compound  space group  system  functional  remark  result  observed
baddeleyite (ZrO₂)  -  -  rigid-ion Morse (force field)  -  volume 11.8 A^3/atom  volume = 11.74 Å³/atom (diffraction)
Ag₅Cu₄  Fmm2, orthorhombic  -  EAM (force field)  -  Voigt–Reuss–Hill shear modulus 43.16 GPa; VRH-averaged elastic modulus E 116.9 GPa; νH 0.354; aggregate compressional wave velocity VP 4.399 km/s; polycrystalline transverse sound velocity 2.089 km/s; ΘD (elastic) 285.0 K  -
Ti₃SiN₂  P6₃/mmc, hexagonal  Al-for-Si substitution (AlSi), 1 in 8  r2SCAN  -  a 2.966 Å; cell length c 17.88 Å; average of the 12 shortest interatomic distances from the doping site 2.834 Å; volumetric strain based on volume per atom 0.406 %  -
NbVO₅(100) surface  P4/nmm, tetragonal  10.2 Å film  HSE06  -  theoretical min. direct gap 3.448 eV  -
HfGe₃Si₂N₈  C2/m, monoclinic  -  DD-r²SCANH  -  theoretical largest energy gap near the Fermi level 2.596 eV; theoretical ε(lowest unoccupied) − ε(highest occupied) 2.596 eV  -
WSnS₃Se(110) surface  Imm2, orthorhombic  5.1 Å film  r2SCAN  -  surface energy γ 0.24 J/m2  -
Co3Sn2S2  R-3m  neutral Sn vacancy (8-fold site), 28-atom cell  PBEsol  -  mean density of states in a window of roughly ±0.4 eV centred on EF 0.548 states/eV per atom; net spin magnetic moment per cell 0.002 μB; maximum local spin moment 0.000 μB  -
wollastonite-type CaGeO₃  -  Pt-for-Ge substitution (PtGe) (site 2 of 3), 1 in 6  r2SCAN  -  net spin magnetic moment per cell 2 μB; maximum local spin moment 0.698 μB  -
ScNbB₃  Cmcm, orthorhombic  neutral B self-interstitial (Bᵢ), 50-atom cell, from the pure elements  r²SCAN+SOC  doubtful: it includes the strain energy of another functional's geometry  formation enthalpy 2.39 eV  -
Cu₂ZnSnS₄  I4̄, tetragonal  Rh-for-Sn substitution (RhSn), 1 in 4  DSH  doubtful: the step to a band edge, which was taken from another method's bands, may not hold here  theoretical ε(lowest unoccupied) − ε(highest occupied) 0.000 eV  -
Cs₂GeF₂Br₂Cl₂  Fmmm, orthorhombic  -  PBEsol  doubtful: the cell and its end members may not have kept one structure  mixing energy relative to Cs₂GeF₂Cl₄ and Cs₂GeF₂Br₄ in the I4/mmm structure 1.717 meV per atom  -
Mg₂CdZn₂Se₅(112̄0) surface  R3m, rhombohedral  4.1 Å film  HSE06  -  nearest-neighbor distance averaged over all atoms 2.452 Å; film thickness t from the outermost nuclear positions 2.686 Å; minimum interatomic distance 2.376 Å  -
BaOsF₆(112̄0) surface  R3̄, rhombohedral  3.7 Å film  HISS  -  ionization energy 7.37 eV  -
Ba₂Mg₆In  C2/m, monoclinic  Sr-for-Ba substitution (SrBa), 1 in 8  PBEsol  -  substitution energy 0.03 eV  -
Eu₂IrPt₃  R3̄m, rhombohedral  -  PBEsol  -  net magnetization 2.28 μB per atom  -
Ba2Au6ZnGa  R-3m  Si substituting for Ga, 1 in 4  r²SCAN+SOC  doubtful: it includes the strain energy of another functional's geometry  substitution energy 0.00 eV  -